Computed values

At the DFT-PBEsol level, CdHgMn2S4 (P3m1) (remark: not the ground state) shows a density of 4.962 g/cm³, a mean distance to the nearest neighbour of 2.435 Å, a lattice constant a of 4.047 Å, a lattice constant c of 13.00 Å and a mean distance from the Mn site to its 4 nearest neighbours of 2.417 Å.
According to DFT-PBE, TlVCSn (P3m1) has a density of 7.707 g/cm³, a mean distance to the nearest neighbour of 2.178 Å, a lattice constant a of 3.459 Å, a lattice constant c of 8.028 Å and a mean distance from the Tl site to its 3 nearest neighbours of 2.347 Å.
At the DFT-PBEsol level, PdCu2AuSn2 (I4mm) shows a density of 10.84 g/cm³, a mean distance to the nearest neighbour of 2.653 Å, a lattice constant a of 3.942 Å, a lattice constant c of 13.16 Å and a mean distance from the Pd site to its 10 nearest neighbours of 2.779 Å.
Measurements on CeNiSn (Pnma) find a = 7.523, b = 4.592, c = 7.561 Å (diffraction, on the paper's own axes). At the DFT-PBEsol level, CeNiSn (Pnma) (relaxed from Pna2_1) shows a density of 8.646 g/cm³, a mean distance to the nearest neighbour of 2.667 Å, a lattice constant a of 7.345 Å, a lattice constant b of 4.531 Å, a lattice constant c of 7.330 Å and a shortest distance from Sn to another atom of 2.582 Å.
According to DFT-r2SCAN, A15 Cr3Ir (-1.6% uniaxial strain parallel to [110]) has a density of 11.90 g/cm³, a mean distance to the nearest neighbour of 2.358 Å, a shortest distance from Cr to its first shell of neighbours of 2.286 Å, a longest distance from Cr to its first shell of neighbours of 2.842 Å and a mean transverse strain of 0.560 %.
At the DFT-PBE level, SiPb (I-4m2) shows a density of 7.924 g/cm³, a mean distance to the nearest neighbour of 2.907 Å, a lattice constant a of 5.598 Å, a lattice constant c of 3.147 Å and a mean distance from the Pb site to its 6 nearest neighbours of 2.987 Å.
At the DFT-PBE level, In2B2N3As (Cm) shows a density of 5.865 g/cm³, a mean distance to the nearest neighbour of 1.758 Å, a lattice constant a of 12.15 Å, a lattice constant b of 3.371 Å, a lattice constant c of 5.618 Å and a β of the conventional cell of 115.0 °.
According to DFT-r2SCAN, ordered Sn0.625Ge0.375 (Cm) (Cm-type order, 62% pairs of dissimilar atoms) has a density of 5.544 g/cm³, a mean distance to the nearest neighbour of 2.618 Å, a lattice constant a of 16.38 Å, a lattice constant b of 4.396 Å, a lattice constant c of 7.621 Å and a β of the conventional cell of 117.6 °.
According to DFT-r2SCAN, ZnSnN2 (Pca21) has a density of 6.449 g/cm³, a mean distance to the nearest neighbour of 2.029 Å, a lattice constant a of 5.846 Å, a lattice constant b of 6.800 Å and a lattice constant c of 5.496 Å.
At the rev-vdW-DF2 level, ordered Sn0.25Ge0.75Te (Pm) shows a density of 6.052 g/cm³, a mean distance to the nearest neighbour of 2.814 Å, a lattice constant a of 4.576 Å, a lattice constant b of 4.266 Å, a lattice constant c of 11.91 Å and a β of the conventional cell of 91.07 °.
According to DFT-PBE, CaPbPt6O8 (Pm-3) has a density of 12.48 g/cm³, a mean distance to the nearest neighbour of 2.147 Å, a lattice constant a of 5.902 Å and a mean distance from the Pb site to its 8 nearest neighbours of 2.655 Å.
At the DFT-PBEsol level, TiPdNi2Si4 (Pm) shows a density of 6.035 g/cm³, a mean distance to the nearest neighbour of 2.373 Å, a lattice constant a of 5.702 Å, a lattice constant b of 2.939 Å, a lattice constant c of 6.306 Å and a β of the conventional cell of 90.83 °.
According to DFT-PBEsol, CsKPdF6 (F-43m) has a density of 3.977 g/cm³, a mean distance to the nearest neighbour of 2.182 Å, a lattice constant a of 8.686 Å and a mean distance from the Pd site to its 6 nearest neighbours of 1.925 Å.
According to DFT-PBEsol, CuHV2O6 (R3) has a density of 4.816 g/cm³, a mean distance to the nearest neighbour of 1.677 Å, a lattice constant a of 4.714 Å, a lattice constant c of 14.10 Å and a mean distance from the Cu site to its 3 nearest neighbours of 2.004 Å.
According to DFT-PBE, SrHfAu8Sb4 (C2/m) has a density of 12.27 g/cm³, a mean distance to the nearest neighbour of 2.822 Å, a lattice constant a of 15.14 Å, a lattice constant b of 5.375 Å, a lattice constant c of 7.747 Å and a β of the conventional cell of 90.02 °.
At the rev-vdW-DF2 level, AlBAs2 (P-62m) shows a density of 3.925 g/cm³, a mean distance to the nearest neighbour of 2.087 Å, a lattice constant a of 6.534 Å and a mean distance from the As site to its first shell of neighbours of 2.009 Å.
Experimentally, Hf0.5Ti0.5O2 (Pbcn) has a density of 7.21 g/cm³. According to DFT-PBE, ordered Hf0.5Ti0.5O2 (Pmn21) has a density of 6.882 g/cm³, a mean distance to the nearest neighbour of 2.003 Å, a lattice constant a of 3.118 Å, a lattice constant b of 9.487 Å, a lattice constant c of 4.737 Å and a mean distance from the Hf site to its 6 nearest neighbours of 2.080 Å.
At the PBE+D3(BJ) level, Re2S2SeTe (P3m1) shows a density of 9.243 g/cm³, a mean distance to the nearest neighbour of 2.488 Å, a lattice constant a of 3.262 Å, a lattice constant c of 12.54 Å and a mean distance from the Re site to its 6 nearest neighbours of 2.512 Å.
According to DFT-PBEsol, Ti2N2O (Cmc21) has a density of 2.853 g/cm³, a mean distance to the nearest neighbour of 1.843 Å, a lattice constant a of 10.03 Å, a lattice constant b of 5.981 Å, a lattice constant c of 5.427 Å and a mean distance from the Ti site to its 4 nearest neighbours of 1.879 Å.
According to PBE+D3(BJ), NbPBr (P3m1) has a density of 5.641 g/cm³, a mean distance to the nearest neighbour of 2.543 Å, a lattice constant a of 3.393 Å, a lattice constant c of 6.017 Å and a mean distance from the P site to its 3 nearest neighbours of 2.457 Å.
According to DFT-PBEsol, In2AlN2As (Imm2) has a density of 5.825 g/cm³, a mean distance to the nearest neighbour of 2.073 Å, a lattice constant a of 3.670 Å, a lattice constant b of 10.57 Å, a lattice constant c of 5.283 Å and a mean distance from the Al site to its 2 nearest neighbours of 1.889 Å.
According to DFT (LDA), Ta2VN3 (R32) has a density of 12.91 g/cm³, a mean distance to the nearest neighbour of 2.140 Å, a lattice constant a of 4.936 Å, a lattice constant c of 8.320 Å and a mean distance from the V site to its 6 nearest neighbours of 2.151 Å.
According to DFT-PBE, Li3CaMnAs3 (R-3) has a density of 3.521 g/cm³, a mean distance to the nearest neighbour of 2.497 Å, a lattice constant a of 7.079 Å, a lattice constant c of 22.20 Å and a mean distance from the As site to its first shell of neighbours of 2.311 Å.
According to DFT-PBEsol, ordered Ge0.25Si0.75O2 (P321) has a density of 2.415 g/cm³, a mean distance to the nearest neighbour of 1.626 Å, a lattice constant a of 5.083 Å and a lattice constant c of 17.51 Å.